Simulation summary

With SCAN, we obtain for VHf in No. 221 (remark: not the ground state; doubtful) a volume of 18.4 Å³/atom. Calculations on B2 CoFe in No. 221 with RPBE yield a volume of 11.9 Å³/atom. Experiment gives it a volume of 11.66 Å³/atom (diffraction). Calculations on BaGa2SnO6 in R32 with DFT-PBEsol yield a volume of 11.8 Å³/atom. Calculations on WMoRuB2 in No. 65 with SevenNet-l3i5 (machine-learned potential) yield a volume of 11.3 Å³/atom. With MACE-MPA-0 (machine-learned potential), we obtain for SnGe3Se3Te in No. 123 a volume of 25.1 Å³/atom. Calculations on Rb4GeS4 in No. 215 (biaxial ε∥ = -4.5%, (001) plane) with SevenNet-0 (machine-learned potential) yield a volume of 32.6 Å³/atom. With DFT-PBEsol, we obtain for Ti4CdAlC2 in P-6m2 a volume of 14.1 Å³/atom. With rev-vdW-DF2, we obtain for rock-salt ScAs in No. 225 a volume of 20.5 Å³/atom. As measured, ScAs (Fm-3m) has a volume of 20.39 Å³/atom (diffraction). Calculations on W2MoReTe8 in Pm (-0.8% uniaxial strain along [100]) with PBE+D3(BJ) yield a volume of 24.5 Å³/atom. Calculations on cubic Ag2O in No. 224 with RPBE yield a volume of 19.6 Å³/atom. When it is measured, the volume is 17.50 Å³/atom (diffraction). With DFT-PBE, we obtain for 4H-ZnS (biaxial ε∥ = +1.6%, (0001) plane) a volume of 20.7 Å³/atom. In the lab, unstrained ZnS (4-layer polytype, P63mc) shows a volume of 19.81 Å³/atom (diffraction). Calculations on α-HgI2 in P42/nmc with r²SCAN+D3(BJ) yield a volume of 40.9 Å³/atom. Experimentally, it has a volume of 39.46 Å³/atom (diffraction). With PBE+D3(BJ), we obtain for TiSnS2Se2 in No. 156 a volume of 22.0 Å³/atom. With DFT-PBE, we obtain for Rh in No. 225 a volume of 14.1 Å³/atom. Experiment gives Rh (Fm-3m) a volume of 13.75 Å³/atom (diffraction). Calculations on B2S2Te in No. 109 (external pressure of 3 GPa) with PET-OMat-S (machine-learned potential) yield a volume of 16.4 Å³/atom. Calculations on PtSi5C5Sn in P3m1 (+1.6% uniaxial strain along [1-100]) with DFT-PBEsol yield a volume of 12.4 Å³/atom.